How well do first-principles methods describe Ca5Ir3O12 (P-62m)?

### Lattice constant c
| source | value | notes |
|---|---|---|
| DFT (PBEsol) | 3.19 Å | calculated |
| r2SCAN meta-GGA | 3.197 Å | calculated |
| measured | 3.194 Å | hexagonal spin-chain, single crystal, single-crystal X-ray diffraction |
| measured | 3.195 Å | powder XRD |

### Lattice constant a
| source | value | notes |
|---|---|---|
| DFT (PBEsol) | 9.312 Å | calculated |
| r2SCAN meta-GGA | 9.368 Å | calculated |
| measured | 9.427 Å | powder XRD |
| measured | 9.421 Å | hexagonal spin-chain, single crystal, single-crystal X-ray diffraction |

### Highest zone-center phonon (calculated without LO-TO splitting)
| source | value | notes |
|---|---|---|
| r2SCAN meta-GGA | 671 cm⁻¹ | calculated |
| measured | 657.3 cm⁻¹ | single crystal, 295 K, polarised Raman scattering |